Calculated properties

[PET-MAD-S 1.6 (machine-learned potential)] orthorhombic SnPb₂C₃ (space group Imm2, #44): V/N = 18 Å^3/atom
[AM05] hexagonal MnB₂ (space group P6/mmm, #191), +3% biaxial strain in the (0001) plane: V/N = 8 Å^3/atom [observed: unstrained MnB2 (P6/mmm): volume 7.92 Å³/atom (diffraction)]
[PET-OMat-S (machine-learned potential)] trigonal AuCuCoSn (space group P3m1, #156): V/N = 17 Å^3/atom
[LDA] cubic ScAgCdAl (space group F4̄3m, #216): V/N = 18 Å^3/atom
[PBEsol] FePt2Ni9 (space group P4/mmm): V/N = 11 Å^3/atom
[PET-MAD-S 1.6 (machine-learned potential)] InGaAlP3 (space group Cm): V/N = 22 Å^3/atom
[LDA] monoclinic GeSi₂ (space group C2/m, #12), -3% uniaxial strain along [100]: V/N = 20 Å^3/atom
[MACE-MPA-0 (machine-learned potential)] rhombohedral ordered Ga₀.₅Al₀.₅ (space group R3̄m, #166), +3% biaxial strain in the (10-10) plane: V/N = 18 Å^3/atom
[PBEsol] hexagonal Cs₃AgO (space group P6₃/mmc, #194), -2% biaxial strain in the (10-10) plane: V/N = 37 Å^3/atom
[PBE] Mo6PbSe4S4 (space group P-1), +0.5% biaxial strain in the (001) plane: V/N = 21 Å^3/atom
[PBEsol] tetragonal Cd₃SnS₂Te₂ (space group P4/mmm, #123): V/N = 25 Å^3/atom
[PBEsol] paraelectric LiTaO₃: V/N = 11 Å^3/atom [observed: LiTaO3 (R3c): volume 10.56 Å³/atom (diffraction)]
[PET-OMat-S (machine-learned potential)] monoclinic ordered Sc₀.₇₅Al₀.₂₅N (space group C2/m, #12), -0.8% biaxial strain in the (001) plane: V/N = 11 Å^3/atom
[PET-OMat-S (machine-learned potential)] orthorhombic TiMoAl₄ (space group Amm2, #38), +1% biaxial strain in the (010) plane: V/N = 16 Å^3/atom
[LDA] rhombohedral Sn₂CGe (space group R3m, #160): V/N = 21 Å^3/atom
[PBEsol] orthorhombic In₂SbCl (space group Pmn2₁, #31), +2% uniaxial strain along [010]: V/N = 29 Å^3/atom
[PBEsol] rhombohedral Sr₂Hg₄CdIn (space group R3̄m, #166): V/N = 25 Å^3/atom
[LDA] rhombohedral InGaPAs (space group R3m, #160): V/N = 23 Å^3/atom
[PBE+D3(BJ)] trigonal NbWMo₂Se₈ (space group P3m1, #156), at 2 GPa: V/N = 19 Å^3/atom
[PET-OMat-S (machine-learned potential)] tetragonal PbTiO3 (space group P4mm), -0.5% biaxial strain in the (110) plane (remark: doubtful: it relaxed to a cell whose proportions differ from the given one's by over 8%): V/N = 14 Å^3/atom [observed: unstrained PbTiO3 (P4mm): volume 12.63 Å³/atom (diffraction)]
[PET-MAD-S 1.6 (machine-learned potential)] orthorhombic NbHf₃O₈ (space group C222, #21), +1.6% uniaxial strain along [100]: V/N = 14 Å^3/atom
[rigid-ion Morse (force field)] orthorhombic Ba₃ZrTi₂O₉ (space group Amm2, #38) (remark: doubtful): V/N = 13 Å^3/atom
[PET-OMAD-S (machine-learned potential)] orthorhombic Hf₃ZrTiN₅ (space group Imm2, #44): V/N = 11 Å^3/atom
[LDA] hexagonal FeTaS₂Te₂ (space group P6̄m2, #187): V/N = 19 Å^3/atom
[PBE+U] tetragonal EuPt₂S₂Se (space group P4₁2₁2, #92): V/N = 27 Å^3/atom
[PBEsol] HfTiV2O8 (space group Pm), -2% biaxial strain in the (001) plane: V/N = 16 Å^3/atom
[PBE] rhombohedral CdMg₃SSe₃ (space group R3m, #160): V/N = 27 Å^3/atom
[PET-MAD-S 1.6 (machine-learned potential)] Zr2TiC3 (space group I4/mmm): V/N = 12 Å^3/atom
[SevenNet-l3i5 (machine-learned potential)] cubic La₂RuBiO₆ (space group Fm3̄m, #225): V/N = 15 Å^3/atom
[PBE+D3(BJ)] rhombohedral BiSb₃Te₆ (space group R3m, #160), +0.75% biaxial strain in the (0001) plane: V/N = 32 Å^3/atom
[PBEsol] tetragonal Hf₂SnSiO₈ (space group I4̄m2, #119), -3% biaxial strain in the (110) plane: V/N = 12 Å^3/atom
[PET-OMat-S (machine-learned potential)] monoclinic YAl₂N₃ (space group Cm, #8): V/N = 13 Å^3/atom